At the DFT-HSE06 level, K2Ta2NiAs4 (No. 21) shows a calculated smallest valence-to-conduction band separation at the same k-point of 1.03 eV. At the DFT-HSE06 level, Mg6SiN2Se (No. 123) shows a calculated smallest valence-to-conduction band separation at the same k-point of 0.65 eV and a theoretical density of 3.10 g cm⁻³. In experiments on Bi2GeO5 (orthorhombic, Cmc21), the optical gap is 3.35 eV (powder, nanostructure, from absorption edge near 370 nm, nanosheet microflowers, UV-vis diffuse reflectance). At the DFT-HSE06 level, Bi2GeO5 (Cmc21) shows a calculated smallest valence-to-conduction band separation at the same k-point of 3.87 eV. According to DFT-r2SCAN, titanium oxydifluoride (No. 1) has a calculated smallest valence-to-conduction band separation at the same k-point of 2.89 eV. According to DFT-HSE06, RbGaO2 (Pbca) has a calculated smallest valence-to-conduction band separation at the same k-point of 4.90 eV. According to DFT-HSE06, Li2PbSiO4 (No. 121) has a calculated smallest valence-to-conduction band separation at the same k-point of 4.56 eV. According to DFT-HSE06, NOF3 (Cc) has a calculated smallest valence-to-conduction band separation at the same k-point of 7.71 eV. At the DFT-HSE06 level, BaCuScSeS2 (Cmcm) shows a calculated smallest valence-to-conduction band separation at the same k-point of 1.80 eV. At the DFT-HSE06 level, Lu(IO3)(OH)2 (No. 1) shows a calculated smallest valence-to-conduction band separation at the same k-point of 5.48 eV. In the lab, LaCl3 (P63/m) shows a band gap of 7.0 eV. At the DFT-HSE06 level, hexagonal LaCl3 (P63/m) shows a calculated smallest valence-to-conduction band separation at the same k-point of 5.77 eV. According to DFT-HSE06, Na2S2O6 (P321) has a calculated smallest valence-to-conduction band separation at the same k-point of 7.06 eV. According to DFT-HSE06, Na3DyCl6 (No. 14) (remark: 4f levels left out) has a calculated smallest valence-to-conduction band separation at the same k-point of 6.76 eV. At the DFT-HSE06 level, Ba2ZnSb2 (No. 72) shows a calculated smallest valence-to-conduction band separation at the same k-point of 0.99 eV. In experiments on CsBiS2 (β, CsSbS2 type, P21/c), the band gap is 1.43 eV. In experiments on CsBiS2 (γ), the band gap is 1.1 eV. According to DFT-HSE06, CsBiS2 (No. 166) has a calculated smallest valence-to-conduction band separation at the same k-point of 2.37 eV and a calculated band-gap energy (incl. SOC) of 1.41 eV. At the DFT-HSE06 level, CsTaB2O6 (Pmn21) shows a calculated smallest valence-to-conduction band separation at the same k-point of 5.27 eV and a calculated band-gap energy (incl. SOC) of 4.93 eV. According to DFT-HSE06, LaBi2O4I (No. 123) has a calculated smallest valence-to-conduction band separation at the same k-point of 2.42 eV. At the DFT-HSE06 level, MgB2C2 (No. 64) shows a calculated smallest valence-to-conduction band separation at the same k-point of 1.99 eV, a theoretical density of 2.45 g cm⁻³ and an energy relative to the most stable decomposition products of -86 meV per atom. According to DFT-HSE06, lithium fluoroborate (No. 31) has a calculated smallest valence-to-conduction band separation at the same k-point of 11.60 eV. According to DFT-HSE06, zirconium(IV) chloride (No. 29) has a calculated smallest valence-to-conduction band separation at the same k-point of 4.85 eV. At the r2SCAN+rVV10 level, Tl4BaI6 (No. 139) shows a calculated smallest valence-to-conduction band separation at the same k-point of 2.58 eV. Experimentally, LaBi2O4Cl (P21/c) has a band gap of 2.79 eV (powder, optical absorption edge). According to DFT-HSE06, LaBi2O4Cl (No. 123) has a calculated smallest valence-to-conduction band separation at the same k-point of 2.70 eV. As measured, MgCl2 (R-3m) has a band gap of 9.2 eV. According to r2SCAN+rVV10, MgCl2 (Pnma) has a calculated smallest valence-to-conduction band separation at the same k-point of 6.19 eV. According to DFT-HSE06, RbZn2AsTe (No. 107) has a calculated smallest valence-to-conduction band separation at the same k-point of 1.64 eV, a theoretical density of 5.02 g cm⁻³ and an energy relative to the most stable decomposition products of 3 meV per atom. According to r2SCAN+rVV10, Mg2ScTaO6 (No. 146) has a calculated smallest valence-to-conduction band separation at the same k-point of 5.10 eV. As measured, TaSbO4 (Pna21) has a band gap of 3.7 eV (powder, diffuse reflectance). According to DFT-HSE06, TaSbO4 (No. 15) has a calculated smallest valence-to-conduction band separation at the same k-point of 3.55 eV. According to DFT-HSE06, BaPbF4 (P4/mmm) has a calculated smallest valence-to-conduction band separation at the same k-point of 6.39 eV, a calculated band-gap energy (incl. SOC) of 5.05 eV, a theoretical density of 6.22 g cm⁻³ and an energy relative to the most stable decomposition products of 6 meV per atom. According to r2SCAN+D4, ZnNbOCl4 (No. 8) has a calculated smallest valence-to-conduction band separation at the same k-point of 1.09 eV. When BeO (P63mc) is measured, the band gap is 10.6 eV. At the DFT-HSE06 level, BeO (Pbca) shows a calculated smallest valence-to-conduction band separation at the same k-point of 9.19 eV. According to DFT-HSE06, potassium metazirconate (No. 63) has a calculated smallest valence-to-conduction band separation at the same k-point of 5.11 eV. According to DFT-HSE06, Lu2H2SeI2 (No. 44) has a calculated smallest valence-to-conduction band separation at the same k-point of 2.20 eV. At the DFT-HSE06 level, LuSF (R-3m) shows a calculated smallest valence-to-conduction band separation at the same k-point of 4.31 eV. According to DFT-r2SCAN, ZrO(C4O4) (No. 83) has a calculated smallest valence-to-conduction band separation at the same k-point of 2.79 eV.